{"compound": "ordered Al0.5Ga0.5Te", "space_group": "P4/nmm, #129", "system": "m/n superlattice, m = 4, n = 4", "method": "DFT-PBEsol", "density of electronic states g(E) within roughly 0.4 eV on either side of the Fermi level [states/eV per atom]": 0.417}
{"compound": "Ta6RhSb", "space_group": "P-4m2, #115", "system": "m/n superlattice, m = 2, n = 2", "method": "DFT-PBEsol", "density of electronic states g(E) within roughly 0.4 eV on either side of the Fermi level [states/eV per atom]": 0.755}
{"compound": "BaSrO4", "space_group": "P-1", "system": "2 + 2 superlattice", "method": "MACE-MPA-0 (machine-learned potential)", "formation energy [eV atom⁻¹]": -2.0}
{"compound": "Ti6NiPt", "space_group": "F4_132, #210", "system": "m/n superlattice, m = 2, n = 2", "method": "WC", "density of electronic states g(E) within roughly 0.4 eV on either side of the Fermi level [states/eV per atom]": 1.323}
{"compound": "Ba2PtCuSb2", "space_group": "P-6m2, #187", "method": "DFT-PBEsol", "volume [A^3/atom]": 29}
{"compound": "Sc3BiSeS", "space_group": "Pmmn, #59", "system": "m/n superlattice, m = 2, n = 2", "method": "DFT-r2SCAN", "avg. distance from Se to its 6 NNs [Å]": 2.817}
{"compound": "Sc3TiNi2", "space_group": "P4/mmm, #123", "method": "DFT-PBEsol", "formation energy [eV atom⁻¹]": -0.3}
{"compound": "SrGa3Al", "space_group": "I4mm, #107", "method": "optB88-vdW", "density of electronic states g(E) within roughly 0.4 eV on either side of the Fermi level [states/eV per atom]": 0.254}
{"compound": "HfMn2As2", "space_group": "I4/mmm, #139", "method": "PET-OMat-S (machine-learned potential)", "Hill-averaged shear modulus GH [GPa]": 56.78, "Young's modulus (Voigt–Reuss–Hill average) [GPa]": 153.4, "C11 [GPa]": 263.7, "C12 [GPa]": 110.7, "C13 [GPa]": 126.4, "C33 [GPa]": 294.9}
{"compound": "HfPdNiZn", "space_group": "F-43m, #216", "method": "WC", "theoretical electronic band gap [eV]": 0.0}
{"compound": "Ni2Al3", "space_group": "I4/mmm, #139", "method": "BEEF-vdW", "volume [A^3/atom]": 13}
{"compound": "Co2PtPdCuSi", "space_group": "P-4m2, #115", "system": "m/n superlattice, m = 2, n = 2", "method": "MACE-MPA-0 (machine-learned potential)", "B0 [GPa]": 136}
{"compound": "ordered CaMg2Se1.5S1.5", "space_group": "P2/c, #13", "system": "m/n superlattice, m = 2, n = 2", "method": "DFT-HSE06", "avg. distance from S to its 6 NNs [Å]": 2.711, "avg. distance from Se to its 6 NNs [Å]": 2.787}
{"compound": "Cr2Ga", "space_group": "I4/mmm", "method": "RPA@r2SCAN", "formation energy [eV atom⁻¹]": -0.1}
{"compound": "Co2AlSi2", "space_group": "P-3m1, #164", "method": "DFT-HSE06", "remark": "doubtful: it includes the strain energy of another functional's geometry", "formation energy [eV atom⁻¹]": -0.4}
{"compound": "V6GaIr", "space_group": "F4_132, #210", "system": "m/n superlattice, m = 2, n = 2", "method": "DFT-r2SCAN", "formation energy [eV atom⁻¹]": -0.4}
{"compound": "LaZrScSi", "space_group": "C2/m, #12", "system": "m/n superlattice, m = 2, n = 2", "method": "DFT-r2SCAN", "density of electronic states g(E) within roughly 0.4 eV on either side of the Fermi level [states/eV per atom]": 1.155}
{"compound": "La2Au8InAg", "space_group": "P-4m2, #115", "system": "m/n superlattice, m = 2, n = 2", "method": "PET-OMat-S (machine-learned potential)", "volume [A^3/atom]": 21}
{"compound": "Sr2BiBr", "space_group": "R-3m, #166", "method": "DFT-HSE06", "volume [A^3/atom]": 38}
{"compound": "ordered Si0.5Ge0.5O2", "space_group": "P2_1, #4", "system": "m/n superlattice, m = 2, n = 2", "method": "DFT-HSE06", "remark": "doubtful", "direction-averaged hole mass mh (harmonic mean) [m₀]": 2.346}
{"compound": "ordered Mg0.5Zn1.5CoSn", "space_group": "P3m1, #156", "method": "AM05", "density of electronic states g(E) within roughly 0.4 eV on either side of the Fermi level [states/eV per atom]": 0.487}
{"compound": "Cu2CdGeSe2S2", "space_group": "Fmm2, #42", "system": "m/n superlattice, m = 1, n = 1", "method": "PBE0", "theoretical electronic band gap [eV]": 1.9}
{"compound": "L12 PtNi3", "space_group": "Pm-3m, #221", "method": "DFT-PBEsol", "cell parameter a [Å]": 3.600, "mass density [g/cc]": 13.21, "average nearest-neighbour interatomic distance [Å]": 2.545, "avg. distance from Pt to its 12 NNs [Å]": 2.545, "observed": "a = 3.646 Å (295 K)"}
{"compound": "TiSnS4", "space_group": "P222_1, #17", "system": "m/n superlattice, m = 2, n = 2", "method": "GLLB-SC", "remark": "doubtful", "direction-averaged hole mass mh (harmonic mean) [m₀]": 2.566}